Simulation summary

* MnMoS4 in P2/m: HSE06 magnetic moment 0.81 Bohr magnetons per atom
* tetragonal Fe$_2$CoGe in #123: LDA (VWN) magnetic moment 1.31 Bohr magnetons per atom [observed: Fe2CoGe (F-43m): saturation moment per atom = 1.25 μB (polycrystal, 5 K, SQUID magnetometry at 5 T)]
* rhombohedral CoSnF$_6$ in #148: DD-r²SCANH magnetic moment 0.38 Bohr magnetons per atom
* rhombohedral MnHfF$_6$ in #148: PBEsol+SOC magnetic moment 0.62 Bohr magnetons per atom
* triclinic AgMnInTe$_3$ in #1, +3% (100) biaxial strain: WC magnetic moment 0.00 Bohr magnetons per atom
* tetragonal Sr$_2$Fe$_2$OS$_2$Cl$_2$ in #139, [001] axis strained uniaxially by +2%: r²SCAN+SOC magnetic moment 0.89 Bohr magnetons per atom
* tetragonal Ir$_2$CoAl$_3$ in #123: r2SCAN magnetic moment 0.07 Bohr magnetons per atom
* MnGa2Se4 in I-4, -3.6% biaxial strain in the (001) plane, other dimensions held: r2SCAN magnetic moment 0.71 Bohr magnetons per atom
* Cr2IrAu5 in I4/mmm: r2SCAN magnetic moment 1.02 Bohr magnetons per atom
* orthorhombic Zr$_2$CrIr in #65: MS1 magnetic moment 0.26 Bohr magnetons per atom
* rhombohedral Sr$_2$FeCuO$_6$ in #148, at the lattice parameters of Sr$_2$FeAuO$_6$: r2SCAN magnetic moment 0.50 Bohr magnetons per atom
* vanadium dioxide(R), [110] axis strained uniaxially by +2%: HSE06 magnetic moment 0.33 Bohr magnetons per atom